With r2SCAN0, we obtain for ordered Cd<sub>0.75</sub>Zn<sub>0.25</sub>O [#65] a computed energy gap of 1.94 eV. In experiments on Cd0.75Zn0.25O (alloy, Fm-3m), the optical gap is 2.8 eV. Calculations on Sr<sub>2</sub>ScAlO<sub>6</sub> [#225] with TM yield a computed energy gap of 0.00 eV. Calculations on Sr<sub>2</sub>Fe<sub>3</sub>O<sub>5</sub> [#65] (at the lattice parameters of Sr<sub>2</sub>Cu<sub>3</sub>O<sub>5</sub>) with DFT (r2SCAN) yield a computed energy gap of 0.00 eV. Calculations on IrPtGe [F-43m] with DFT (LDA) yield a computed energy gap of 0.00 eV. With DFT (PBEsol), we obtain for Mg4O3F2 [C2/m] a computed energy gap of 4.34 eV. With rVV10, we obtain for PdPtSn2S8 [P-1] (+1.2% biaxial strain in the (100) plane) a computed energy gap of 0.35 eV. With hybrid DFT (HSE06), we obtain for Cu<sub>2</sub>HgSiSeS<sub>2</sub>Te [#8] (-1.5% strain along the [100] axis, no transverse cell relaxation) a computed energy gap of 1.21 eV. Calculations on ordered Sn<sub>0.125</sub>Ge<sub>0.125</sub>Si<sub>0.75</sub> [#111] (+1.2% (001) biaxial strain) with WC yield a computed energy gap of 0.18 eV.